Simulation summary

We ran MACE-MPA-0 (machine-learned potential) on Zr3GeSn2 (Cm) and found that its formation energy is -0.5 eV atom⁻¹.
When α-Mg3Bi2 (P-3m1) is calculated with PET-MAD-S 1.6 (machine-learned potential), the formation energy is -0.3 eV atom⁻¹. Measurements on it find a formation enthalpy of -36.5 kcal/mol, or -0.317 eV/atom.
We ran PET-OMat-S (machine-learned potential) on Al2As3Ga (P-3m1, #164) and found that its C44 is 38.26 GPa, its Hill-averaged Poisson ratio is 0.322, its longitudinal wave velocity of the polycrystalline aggregate is 4.731 km s⁻¹, its vt (polycrystal) is 2.423 km s⁻¹ and its θD from elastic constants is 302.8 K.
We ran SevenNet-l3i5 (machine-learned potential) on PtIrSi (F-43m) and found that its modulus of rigidity (Hill average) is 46.69 GPa, its VRH-averaged elastic modulus E is 131.3 GPa, its C11 is 295.2 GPa, its C12 is 201.2 GPa, its C44 is 46.47 GPa and its Hill-averaged Poisson ratio is 0.406.
We ran DFT-PBEsol on wurtzite GaN (P63mc) (+1.5% biaxial strain in the (0001) plane) and found that its wavenumber of the lowest-lying optical phonon at the Brillouin zone centre (negative if imaginary) is 139.8 1/cm, its direction-averaged optical dielectric constant is 5.963 and its polarization-averaged long-wavelength refractive index is 2.442. Measurements on unstrained GaN (hexagonal, P63mc) find an electronic permittivity of 5.35 (298 K). Measurements on unstrained GaN (wurtzite, P63mc) find a refractive index of 2.4 (at 555 nm, 300 K).
We ran DFT-PBEsol on Hf3N6Nb2Zr (P-3m1, #164) and found that its V/N is 11 A^3/atom.
We ran r2SCAN+rVV10 on B3InN4 (Imm2, #44) (P = 3 GPa) and found that its V/N is 10 A^3/atom.
We ran DFT-PBEsol on Li2O6PTa (P4/m, #83) (P = 2 GPa) and found that its calculated Eg^dir is 2.754 eV.
When WC-type CCr (P-6m2, #187) ((0001) biaxial strain, ε = -2%) is calculated with MACE-MPA-0 (machine-learned potential), the wavenumber of the lowest-lying optical phonon at the Brillouin zone centre (negative if imaginary) is 426.4 1/cm.
We ran DFT-PBE on AlAs2Ga2N (P3m1, #156) ((0001) biaxial strain, ε = -0.75%) and found that its strain component in the direction normal to (0001) is 0.383 %.
We ran revPBE on a sheet of SnSe (remark: doubtful) and found that its average electron effective mass is 0.17 m₀.
When Ba4EuHf4S13 (I4/mmm, #139) is calculated with PBE+U, the maximum spin magnetic moment on a single atom is 6.740 Bohr magnetons.
When pyrochlore Cd2O7Ru2 is calculated with WC, the calculated Eg is 0.0 eV.
When an atomically thin sheet of I4NbS2Se2Ta (uniaxially strained in-plane by +3%, normal to a shortest lattice vector, remaining dimensions unchanged) is calculated with DFT-PBEsol, the average nearest-neighbor distance ⟨dNN⟩ is 2.544 Å, the distance between the outermost atomic planes is 4.353 Å, the shortest Nb–X distance (X in the first shell) is 2.477 Å and the largest Nb–ligand distance in the first coordination shell is 2.986 Å.
When α-Sn (Fd-3m) is calculated with DFT-r2SCAN, the V/N is 35 A^3/atom. As measured, it has a volume of 34.19 Å³/atom (diffraction).
We ran DFT-PBEsol on AsCa2Cl (P3m1, #156) ((0001) biaxial strain, ε = -1.5%) and found that its a-axis lattice constant is 4.248 Å, its cell length c is 7.304 Å, its density is 2.772 g/cm3, its average nearest-neighbor distance ⟨dNN⟩ is 2.801 Å, its shortest As–X distance (X in the first shell) is 2.807 Å and its largest As–ligand distance in the first coordination shell is 2.914 Å.